First-principles data

Crystal  Space group  System  Method  Remark  Magnetic moment per atom [Bohr magnetons per atom]  experiment
Fe$_{8}$V  I4/mmm, no. 139  +1.5% biaxial strain in the (001) plane, other dimensions held  r2SCAN  doubtful  1.9  -
GeMn  P6/mmm, no. 191  spins ferromagnetic  r2SCAN+rVV10  -  1.1  GeMn (cubic B20 (FeSi type), P213): saturation moment per atom = 1 μB (ceramic, high-field magnetisation)